Q: What does r2SCAN give for Rh$_{13}$Cr$_3$ (Amm2) (at 16 GPa) (remark: doubtful)?
A: The volume is 13 Å³/atom.

Q: What does MACE-MPA-0 (machine-learned potential) give for Ti2InAl (P4/mmm) (-1.6% biaxial strain in the (100) plane)?
A: The volume is 17 Å³/atom.

Q: What does PBEsol give for Cu3AgZn2Si2Te8 (C2) (+0.5% biaxial strain in the (010) plane)?
A: The volume is 27 Å³/atom.

Q: What does r2SCAN give for AlB2-type PuB$_2$ (under uniaxial strain of +1% in the [0001] direction) (remark: not the ground state)?
A: The volume is 12 Å³/atom.
In the lab, unstrained PuB2 (P6/mmm) shows a volume of 11.57 Å³/atom (diffraction).

Q: What does PBEsol give for Ba$_4$As$_2$O (I4mm)?
A: The volume is 32 Å³/atom.

Task: estimate the rVV10 result for CFN (Pmmn).
Answer: volume 17 Å³/atom

Task: estimate the HSE06 result for Sn$_6$Pt$_2$SrBa (Amm2).
Answer: volume 27 Å³/atom

Task: estimate the PET-OMAD-S+D3(BJ) (machine-learned potential) result for Ga$_4$B$_3$As$_7$ (R3m) (-2% (0001) biaxial strain).
Answer: volume 18 Å³/atom